compound  space group  system  measured  functional  remark  result
AsBInSb  Pm  -  -  SevenNet-0 (machine-learned potential)  -  lowest zone-center optical phonon frequency (negative if imaginary) 20.45 cm-1
BiNaS₂  P4/mmm  at 3 GPa  -  LDA  -  mean atomic volume 21 Å3/atom
O₂PbSn  -  sheet, +3.2% biaxial strain in its plane  -  PBE  -  ionization potential (IP) 4.5 eV
Sn2TeSSe2  -  sheet, +1.5% biaxial strain in its plane  -  r2SCAN  doubtful  workfunction 5.4 eV
HfMn  Pm-3m  -  -  PBEsol  doubtful  K_0 170 GPa
BiO₁₄Pb₄Sb₃  R-3m  on the lattice of BiSb3Sn4O14  -  HSE06@PBE  -  calculated bandgap 2.2 eV
ordered Sn₀.₅Ge₀.₅Se₀.₅Te₀.₅  Pm  -  -  GW (G0W0@PBE)  -  calculated bandgap 0.5 eV
rocksalt GeSe  Fm-3m  +1.5% biaxial strain in the (001) plane  unstrained GeSe (Pnma): volume = 22.57 Å³/atom (diffraction)  revPBE  -  mean atomic volume 25 Å3/atom
Al₄NiPt  I422  -  -  PBE  -  formation energy per atom -0.6 eV atom⁻¹
GaLiSSe  P3m1  -  -  LDA  doubtful: it includes the strain energy of another functional's geometry  formation energy per atom -0.7 eV atom⁻¹
Co₃MoRh₃Ti  P4mm  -0.8% biaxial strain in the (001) plane  -  PBEsol  -  perpendicular strain ε_⊥ along the (001) normal 0.769 %
O₂W  -  sheet  -  PBE  -  effective mass of electrons 0.37 mₑ